DFT results

Within GGA-PBEsol, BaAuAl6 (P4/mmm) is found to have an electronic DOS in a window of about ±0.2 eV centered on the Fermi energy of 0.262 states/eV per atom, a G_VRH of 39.86 GPa, a VRH Young's modulus of 101.2 GPa, a C11 of 132.4 GPa, a C12 of 24.58 GPa and a C13 of 55.55 GPa.
HfTe2S (P21/m) was studied in DFT-LDA, where its electronic DOS in a window of about ±0.2 eV centered on the Fermi energy equals 0.220 states/eV per atom.
Zr₃Mn₂Pd (No. 123) was studied in HSE06 hybrid DFT, where its electronic DOS in a window of about ±0.2 eV centered on the Fermi energy equals 0.229 states/eV per atom.
TiSnS₂Te₂ (No. 156) (using the ZrSnS₂Te₂ cell parameters) was studied in r2SCAN+D3(BJ), where its electronic DOS in a window of about ±0.2 eV centered on the Fermi energy equals 0.176 states/eV per atom.
Mg₂TiZn₆ (No. 191) was studied in vdW-DF, where its electronic DOS in a window of about ±0.2 eV centered on the Fermi energy equals 0.550 states/eV per atom.
Ti2CuGe (P4/mmm) was studied in LDA (VWN), where its electronic DOS in a window of about ±0.2 eV centered on the Fermi energy equals 1.021 states/eV per atom and its average band velocity magnitude at E_F equals 2.573 10⁵ m/s.
Within HSEsol, HfIrRhNi (No. 47) is found to have an electronic DOS in a window of about ±0.2 eV centered on the Fermi energy of 0.584 states/eV per atom and an average band velocity magnitude at E_F of 4.616 10⁵ m/s.
B19 MoIr (No. 51) was studied in GGA-PBEsol, where its electronic DOS in a window of about ±0.2 eV centered on the Fermi energy equals 0.674 states/eV per atom and its average band velocity magnitude at E_F equals 5.725 10⁵ m/s.
Within WC, CuGaZn (No. 129) (using the CuGaAl cell parameters) is found to have an electronic DOS in a window of about ±0.2 eV centered on the Fermi energy of 0.340 states/eV per atom.
Ga₂S₃ (No. 167) (using the In₂S₃ cell parameters) was studied in r2SCAN meta-GGA, where its electronic DOS in a window of about ±0.2 eV centered on the Fermi energy equals 0.158 states/eV per atom.
MgMnP (No. 129) was studied in DFT-LDA (remark: doubtful: it relaxed to a cell whose proportions differ from the given one's by over 8%), where its electronic DOS in a window of about ±0.2 eV centered on the Fermi energy equals 0.720 states/eV per atom, its spin polarization around the Fermi energy equals -13.28 % and its maximum atom-resolved spin moment equals 0.344 Bohr magnetons.
MoSiC₂ (No. 186) was studied in HSE06 hybrid DFT, where its electronic DOS in a window of about ±0.2 eV centered on the Fermi energy equals 0.216 states/eV per atom.
MoNi₂Zn (No. 123) was studied in LDA (VWN), where its electronic DOS in a window of about ±0.2 eV centered on the Fermi energy equals 0.718 states/eV per atom and its average band velocity magnitude at E_F equals 3.548 10⁵ m/s.
Within HISS, Ga₃Al₂N₃P₂ (No. 160) (using the Ga₃Al₂N₃As₂ cell parameters) is found to have an electronic DOS in a window of about ±0.2 eV centered on the Fermi energy of 0.019 states/eV per atom.
Within GGA-PBEsol, HfMnAu₄ (No. 12) (shear strain of +1.5% between the [010] and [100] directions) is found to have an electronic DOS in a window of about ±0.2 eV centered on the Fermi energy of 0.380 states/eV per atom, a spin polarization around the Fermi energy of 32.12 %, a maximum atom-resolved spin moment of 4.012 Bohr magnetons, an E_strained − E_unstrained of 0.964 meV per atom and a shear stress σ_s of 1.203 GPa.
Within r2SCAN+SOC, CoB2 (P63/mmc) is found to have an electronic DOS in a window of about ±0.2 eV centered on the Fermi energy of 0.397 states/eV per atom.
ScZrCu₂Ga₂ (No. 187) was studied in HSE06 hybrid DFT, where its electronic DOS in a window of about ±0.2 eV centered on the Fermi energy equals 0.567 states/eV per atom.
NbSiSb (No. 129) was studied in HSE06 hybrid DFT, where its electronic DOS in a window of about ±0.2 eV centered on the Fermi energy equals 0.131 states/eV per atom.
CrPb₄ (No. 229) was studied in r2SCAN meta-GGA (remark: not the ground state), where its electronic DOS in a window of about ±0.2 eV centered on the Fermi energy equals 0.532 states/eV per atom, its spin polarization around the Fermi energy equals 48.18 % and its maximum atom-resolved spin moment equals 3.694 Bohr magnetons.
Within r2SCAN meta-GGA, TaWMoC₃ (No. 146) is found to have an electronic DOS in a window of about ±0.2 eV centered on the Fermi energy of 0.450 states/eV per atom, a polarization-averaged intraband plasma energy of 4.551 eV, a Drude ħω_p (ab-plane component) of 4.749 eV, a Drude plasma energy ħω_p along the c axis of 4.127 eV, a direction-averaged ρλ of 10.96 10⁻¹⁶ Ω m² and a resistivity–mean free path product in the basal plane of 10.34 10⁻¹⁶ Ω m².
AlB2-type CrB₂ was studied in MS-B86bl, where its electronic DOS in a window of about ±0.2 eV centered on the Fermi energy equals 0.442 states/eV per atom, its average band velocity magnitude at E_F equals 3.286 10⁵ m/s, its spin polarization around the Fermi energy equals 61.43 % and its maximum atom-resolved spin moment equals 2.001 Bohr magnetons. In the lab, it shows an ordered moment of 0.5 μB (for Cr, in a cycloidal order, by neutron scattering, on a very thin sample).
ilmenite TiFeO₃ was studied in GGA-PBEsol, where its electronic DOS in a window of about ±0.2 eV centered on the Fermi energy equals 0.392 states/eV per atom, its spin polarization around the Fermi energy equals -100 % and its maximum atom-resolved spin moment equals 3.445 Bohr magnetons. Experiment gives TiFeO3 (R-3) an ordered moment of 4 μB (for Fe, approximate, neutron diffraction).
Within HSE06 hybrid DFT, TiAgAl₆ (No. 123) is found to have an electronic DOS in a window of about ±0.2 eV centered on the Fermi energy of 0.475 states/eV per atom.
CuS (No. 59) was studied in OFR2, where its electronic DOS in a window of about ±0.2 eV centered on the Fermi energy equals 0.937 states/eV per atom and its average band velocity magnitude at E_F equals 3.351 10⁵ m/s.